Calculated properties

compound; space group; case; method; remark; result; measured
Zr2InSi; P6_3/mmc; -; TPSS; -; calculated electronic band gap 0.00 eV; -
MgO; Cmc2_1; -; PET-OMat-S (machine-learned potential); -; volume 12.2 Å³ per atom; MgO (Fm-3m): volume = 9.33 Å³/atom (298 K, diffraction)
Li2F; P-3m1; -1.6% uniaxial deformation along [11-20]; DFT (PBEsol); -; average transverse strain 0.254 %; -
GaAlB2N4; P3m1; -; DFT-LDA; doubtful: it includes the strain energy of another functional's geometry; formation enthalpy -0.51 eV atom⁻¹; -
NbP; I4_1md; -; DFT (PBE); -; bulk modulus K 188 GPa; bulk modulus = 207 GPa (synchrotron XRD in a diamond anvil cell)
Sn2GeSeTe2; P-3m1; -; PET-OMat-S (machine-learned potential); -; bulk modulus K 43 GPa; -
β-Si3N4; P63/m; started as P63; DFT (PBEsol); -; "lowest ω_opt(Γ) (< 0 if imaginary) 173.9 cm⁻¹; relative permittivity εr (electronic contribution, averaged over directions) 4.317"; electronic permittivity = 4
InBNSb; R3m; -1.5% uniaxial deformation along [11-20]; SevenNet-l3i5 (machine-learned potential); -; volume 18.3 Å³ per atom; -
SnGe; F-43m; -; GFN1-xTB (tight binding); -; "polycrystalline transverse sound velocity 1.996 km s⁻¹; elastic-constant Debye temperature TD 219.1 K"; -
Cs2AgSbBr6; P4/mmm; P4/mmm-ordered, unlike-pair fraction 67%; DFT (PBEsol); -; calculated electronic band gap 0.00 eV; Cs2AgSbBr6 (double perovskite, Fm-3m): band gap = 1.64 eV (indirect)
CaCu2SnSe4; I-4; -; DFT (PBEsol); -; formation enthalpy -0.59 eV atom⁻¹; -
RbScO2; P6_3/mmc; -; HSEsol; -; calculated electronic band gap 5.01 eV; -
SnPtSe4; -; 2D form, in-plane εxx = εyy = +2%; DFT (PBEsol); -; electron affinity (EA) 4.67 eV; -
InGaPAs; R3m; -; PET-OMat-S (machine-learned potential); -; lowest ω_opt(Γ) (< 0 if imaginary) 53.54 cm⁻¹; -
RuCu4Al10; R-3m; -; DFT (PBEsol); -; "unit-cell edge length a 4.057 Å; c lattice constant 50.17 Å; density 4.353 g/cm^3; mean nearest-neighbour distance 2.485 Å; shortest center-to-vertex distance in the Cu coordination polyhedron 2.473 Å; first-shell Cu bond distance (max.) 2.550 Å"; -
SrZrO3; Amm2; -; HSE06@PBE; -; calculated minimum vertical band gap 5.729 eV; -
MnSe; P6_3/mmc; -; DFT (PBEsol); not the ground state; "electronic density of states near the Fermi level (within about 0.2 eV) 0.789 states/eV per atom; average vF 3.854 10⁵ m/s; spin polarization near EF -8.74 %; maximum local spin moment 3.609 μ_B"; -
NbN; Fm-3m; at 4 gigapascals; r2SCAN meta-GGA; -; "electronic density of states near the Fermi level (within about 0.2 eV) 0.431 states/eV per atom; average vF 8.883 10⁵ m/s"; -
WMo3S6Se2; Cm; -; PBE+D3(BJ); -; formation enthalpy -0.91 eV atom⁻¹; -
Sr2NbTiO6; P4/mmm; at 4 gigapascals; DFT (PBEsol); -; (V − V0)/V0 -2.037 %; -
Cd3MgZn2O6; P31m; +1% uniaxial deformation along [11-20]; MACE-MPA-0 (machine-learned potential); without LO-TO splitting; highest phonon wavenumber at q = 0 (without LO–TO splitting) 520 cm⁻¹; -
ScZn2Ge2; I4/mmm; -; DFT (PBEsol); -; volume 17.2 Å³ per atom; -
Eu6Pt13Al4; Im-3m; -; PBE+U; -; volume 20.0 Å³ per atom; -
Mg5SeTe4; R3m; -; MACE-MPA-0 (machine-learned potential); without LO-TO splitting; highest phonon wavenumber at q = 0 (without LO–TO splitting) 276 cm⁻¹; -
InAl5N5Sb; P3m1; biaxial ε∥ = -2%, (0001) plane; MACE-MPA-0 (machine-learned potential); -; "energy relative to the unstrained structure 8.905 meV/atom; mean in-plane normal stress in the tension-positive convention -5.717 GPa"; -
Cd2SnSe3; P-3m1; -; SevenNet-0 (machine-learned potential); without LO-TO splitting; highest phonon wavenumber at q = 0 (without LO–TO splitting) 169 cm⁻¹; -
BeSiN2; P-6m2; -; MACE-MPA-0 (machine-learned potential); doubtful: it includes the strain energy of another functional's geometry; formation enthalpy -0.31 eV atom⁻¹; -
InSnTe2; P4/mmm; biaxial ε∥ = +1%, (001) plane; DFT (PBEsol); -; volume 30.7 Å³ per atom; -
LiCrPBr; P3m1; +4.5% biaxial strain in the (0001) plane; DFT (PBEsol); -; "maximum local spin moment 2.992 μ_B; energy relative to the unstrained structure 25.41 meV/atom; mean in-plane normal stress in the tension-positive convention 5.008 GPa"; -
Ni3Fe; I4/mmm; -1.2% biaxial strain in the (001) plane; DFT (PBEsol); -; calculated electronic band gap 0.00 eV; -
Hg2SeTe; P3m1; +2% uniaxial deformation along [11-20]; SevenNet-0 (machine-learned potential); -; "energy relative to the unstrained structure 0.691 meV/atom; applied uniaxial stress (σ > 0 for tension) 0.330 GPa"; -
Heusler TiFe2Sn; Fm-3m; biaxial ε∥ = -1.5%, (001) plane; DFT (PBEsol); -; volume 13.0 Å³ per atom; unstrained TiFe2Sn (Fm-3m): volume = 13.96 Å³/atom (diffraction)